First-principles data

crystal  symmetry  case  functional  remark  result  expt.
Ga5AlN6  #65  under biaxial strain of -2% in the (001) plane  GFN1-xTB (tight binding)  -  ΔE vs. the undeformed cell 6.900 meV/atom; avg. in-plane stress (+ = tension) -5.266 GPa  -
CaInGe  C2/m  -  HSE06  -  DOS within ~0.2 eV of EF 0.231 states/eV per atom  -
TiAuAl2  #123  -  HSE06  -  bulk modulus K 135 GPa  -
Fe6AlGe  P4/mmm  -  LDA (VWN)  -  DOS within ~0.2 eV of EF 0.617 states/eV per atom; spin polarization near EF -61.67 %; largest atomic spin magnetic moment 2.271 Bohr magnetons  -
TiOsTe  #216  -  PET-OMAD-S (machine-learned potential)  without LO-TO splitting  highest optical phonon frequency at Γ 211 cm^-1  -
Ge2As2Te5  #164  (10-10) in-plane biaxial strain of -2.4%, no out-of-plane cell relaxation  r2SCAN+rVV10  -  ΔE vs. the undeformed cell 10.69 meV/atom; avg. in-plane stress (+ = tension) -2.830 GPa  -
PbS2  #227  -  optPBE-vdW  without LO-TO splitting  highest optical phonon frequency at Γ 256 cm^-1  -
ordered Mg0.5Cd0.5GeP1.5As0.5  #1  -  r2SCAN  -  me* 0.15 mₑ  -
ScHfAuZn  #99  -  PET-OMAD-S (machine-learned potential)  -  volume 18.2 Å^3/atom  -
ordered In0.5Ga0.5S0.5Se0.5  #160  under biaxial strain of -2% in the (0001) plane  rev-vdW-DF2  -  theoretical direct gap Eg,dir 0.781 eV  -
CaNiSi  #129  -  HSE06  -  DOS within ~0.2 eV of EF 0.509 states/eV per atom  -
InGa5P4As2  P3m1  -  GW (G0W0@PBEsol)  -  theoretical energy band gap 1.12 eV  -
Au2CuSbSe4  #121  pressurized to 2 GPa  r2SCAN  -  relative change in volume ΔV/V0 -2.919 %  -
BaMg2Bi2  #139  -  PBEsol  -  volume 31.5 Å^3/atom  BaMg2Bi2 (P-3m1): volume 33.63 Å³/atom (diffraction)
ordered Cd0.2Zn0.8Se  #160  -  HSE06  -  E_form -0.84 eV per atom  -
Nb2HfC3  Immm  -  r2SCAN+SOC  -  DOS within ~0.2 eV of EF 0.292 states/eV per atom  -